DFT results

GFN1-xTB (tight binding) run on In2PAs (P3m1), -1% uniaxial strain along [0001] (remark: without LO-TO splitting) finished: ω_max(Γ) = 329 1/cm
DFT (PBE) run on Mg₆TeSO₁₂ (R3̄, #148) (remark: doubtful: it includes the strain energy of another functional's geometry) finished: E_form = -1.9 eV/atom
LDA (VWN) run on 1T-stannic selenide, -2% biaxial strain parallel to (0001) finished: theoretical electronic band gap = 0.3 eV; vs lab value: unstrained SnSe2 (P-3m1): optical gap 1.21 eV (300 K, piezoreflectance)
DFT (PBEsol) run on anatase hafnium(IV) oxide (I4₁/amd, #141) finished: static dielectric constant κ = 13; vs lab value: HfO2 (phase not stated): static permittivity 25 (gate dielectric)
MACE-MPA-0 (machine-learned potential) run on elemental iron (Fe) (Im3̄m, #229), relaxed from bcc finished: G_VRH = 98.90 GPa, VRH-averaged elastic modulus E = 255.5 GPa, elastic tensor component C11 = 292.3 GPa, elastic tensor component C12 = 160.6 GPa, elastic tensor component C44 = 129.8 GPa; vs lab value: shear modulus 80.26 GPa (298 K), Young's modulus 211 GPa (electrolytic iron), C11 234 GPa (bcc, single crystal, 298 K), C12 146 GPa (single crystal, derived from measured Young's and shear moduli), C44 116 GPa (α, 298 K)
DFT-LDA run on Ba2ZrTiO6 (Fm-3m) finished: E_form = -3.7 eV/atom
MACE-MPA-0 (machine-learned potential) run on ZrNiSi2 (P4/mmm) finished: E_form = -0.5 eV/atom
PET-OMAD-S (machine-learned potential) run on Ga₃PO₇ (R3m, #160), +2% biaxial strain parallel to (0001) finished: volume per atom = 11 Å3/atom; vs lab value: unstrained Ga3PO7 (R3m): volume 10.98 Å³/atom (293 K, diffraction)